Compound  Space group  System  experiment  Functional  Remark  Result
MgCuP(110) surface  F-43m  10.2 Å thick film  -  HSE06 hybrid DFT  -  calculated band gap E<sub>g</sub> 1.10 eV
KFeMo2O8  P-3m1  -  -  LDA+U  -  largest on-site spin moment 4.177 Bohr magnetons
Pt<sub>3</sub>Ni<sub>2</sub>Au(110) surface  P4/mmm  5.8 Å thick film  -  DFT (PBEsol)  -  surface energy 2.17 J/m^2
Ta<sub>2</sub>V<sub>3</sub>Cu  R-3m  -  -  HSE06 hybrid DFT  -  density of electronic states g(E) within roughly 0.4 eV on either side of the Fermi level 0.802 states/eV per atom
ZrSnSe4  P21/m  -  -  r2SCAN+D3(BJ)  -  unit-cell parameter a 9.032 Å; lattice parameter b 3.802 Å; lattice constant c 9.152 Å
Mg<sub>2</sub>NbPd<sub>3</sub>(110) surface  P4/mmm  8.2 Å thick film  -  r2SCAN+D3(BJ)-ATM  -  surface energy 1.77 J/m^2
YNbN<sub>2</sub>(11-20) surface  P6<sub>3</sub>/mmc  6.3 Å thick film  -  DFT (PBEsol)  -  calculated band gap E<sub>g</sub> 0.00 eV
NaSrGaF<sub>6</sub>  P312  O<sub>F</sub> defect, doped with 5.56% oxygen  -  HSE06 hybrid DFT  -  unit-cell parameter a 5.512 Å; lattice constant c 5.093 Å; avg. dopant–NN distance 1.924 Å; change in average atomic volume 0.838 %
RhPd3As8  R-3  (0001) surface, 6.9 Å film  -  HSE06 hybrid DFT  doubtful: it includes the strain energy of another functional's geometry  surface energy 1.32 J/m^2
Tl2PdHgCl6  C2/m  -  -  DFT-LDA  doubtful: it includes the strain energy of another functional's geometry  heat of formation -0.81 eV/atom
Zr<sub>2</sub>PdGe<sub>2</sub>(100) surface  P4/mbm  6.6 Å thick film  -  HSE06 hybrid DFT  -  work function φ 3.47 eV
NaAuPbSe<sub>2</sub>  P2/c  -  -  SevenNet-l3i5 (machine-learned potential)  -  compression modulus 17 GPa
In2Se  Cmcm  (001) surface, 12.0 Å film  -  DFT (PBEsol)  -  work function φ 4.10 eV
Ti<sub>5</sub>IrGa<sub>2</sub>(100) surface  I4/mmm  4.5 Å thick film  -  DFT (PBEsol)  -  surface energy 1.95 J/m^2
Pt<sub>4</sub>S<sub>2</sub>Se<sub>5</sub>Te  P3m1  neutral Vac<sub>Pt</sub> defect (site 3 of 4), 36 atoms/cell  -  HSE12  -  density of electronic states g(E) within roughly 0.4 eV on either side of the Fermi level 0.221 states/eV per atom
Sr<sub>4</sub>HgPb<sub>2</sub>(0001) surface  R-3m  9.2 Å thick film  -  r2SCAN meta-GGA  -  CBM depth below vacuum 2.14 eV
SnZrBr6  R-3  (11-20) surface, 13.6 Å film  -  r2SCAN+D3(BJ)-ATM  doubtful: the cells may differ in a second way, such as a distortion that only some of them made, so their differences needn't come from the stated change  IP 7.08 eV
Ru4Rh3Ni  P-6m2  (11-20) surface, 5.4 Å film  -  r2SCAN+rVV10  -  magnetization M 0.51 Bohr magnetons per atom
IrPTe  P2<sub>1</sub>3  -  -  r2SCAN meta-GGA  -  average volume per atom 18.6 Å3/atom
In<sub>2</sub>Te<sub>3</sub> (diindium tritelluride)  I4<sub>1</sub>md  Ga<sub>In</sub> defect, 1 out of 12  undoped In2Te3 (F-43m): band gap 1.0 eV (298 K)  DFT (PBEsol)  -  calculated widest gap in the density of states around E<sub>F</sub> 1.143 eV; calculated HOMO-LUMO energy gap ΔE<sub>HL</sub> 1.143 eV
ZrNb5Ir2  P-4m2  -  -  MS1  doubtful: it includes the strain energy of another functional's geometry  heat of formation -0.46 eV/atom
SrTlO<sub>2</sub>Br  P2<sub>1</sub>/m  -  -  DFT (PBEsol)  -  minimum optical phonon frequency ω<sub>min</sub> at the Γ point (imaginary modes negative) 50.85 cm^-1; mean high-frequency relative permittivity 3.805; mean long-wavelength refractive index 1.951
TiNbAu  P4/nmm  neutral Nb<sub>Ti</sub> defect, 24 atoms/cell  -  r2SCAN meta-GGA  -  density of electronic states g(E) within roughly 0.4 eV on either side of the Fermi level 0.848 states/eV per atom
ScPdSi(001) surface  Pnma  11.2 Å thick film  -  r2SCAN+SOC  -  density of electronic states g(E) within roughly 0.2 eV on either side of the Fermi level 0.680 states/eV per atom
Pd5Al6  C2/m  -  -  vdW-DF-C09  -  density of electronic states g(E) within roughly 0.4 eV on either side of the Fermi level 0.306 states/eV per atom
Ca<sub>2</sub>Pt<sub>4</sub>Al<sub>3</sub>Si  P-4m2  neutral Al<sub>Pt</sub> defect (site 1 of 3), vs. pure elements, 30 atoms/cell  -  HSE06 hybrid DFT  doubtful: it includes the strain energy of another functional's geometry  E<sub>form</sub> 2.01 eV
NdScO3  Pnma  -  volume 12.91 Å³/atom (diffraction)  MACE-MPA-0 (machine-learned potential)  -  average volume per atom 13.2 Å3/atom
Ca4Ag2InGa  R-3m  Zn substituting for Ga, 1 in 4  -  r2SCAN+SOC  -  density of electronic states g(E) within roughly 0.4 eV on either side of the Fermi level 0.591 states/eV per atom
TiVO<sub>4</sub>(001) surface  C2/m  6.2 Å thick film  -  HSE06 hybrid DFT  -  magnetization M 0.17 Bohr magnetons per atom
HfSnSe<sub>2</sub>Te<sub>2</sub>  P-3m1  Ta<sub>Hf</sub> defect, 1 out of 4  -  r2SCAN+D3(BJ)  -  density of electronic states g(E) within roughly 0.4 eV on either side of the Fermi level 0.234 states/eV per atom
La<sub>2</sub>RuZn<sub>3</sub>  R-3m  neutral Vac<sub>Ru</sub> defect, 24 atoms/cell  -  r2SCAN meta-GGA  -  density of electronic states g(E) within roughly 0.4 eV on either side of the Fermi level 0.721 states/eV per atom
Zr<sub>5</sub>Pb<sub>3</sub>  P6<sub>3</sub>/mcm  neutral Vac<sub>Pb</sub> defect, in the lead-rich limit, using a cell of 32 atoms  -  r2SCAN+SOC  doubtful: it includes the strain energy of another functional's geometry  E<sub>form</sub> 3.43 eV